DFT results

rigid-ion Morse (force field) gives MgGeO3 ilmenite (at 4 GPa) an atomic volume of 10 Å³/atom. Measurements on MgGeO3 (R-3) at ambient pressure find a volume of 9.67 Å³/atom (diffraction).
PET-OMAD-S (machine-learned potential) gives ZrNbN2 (P-6m2, No. 187) an atomic volume of 11 Å³/atom.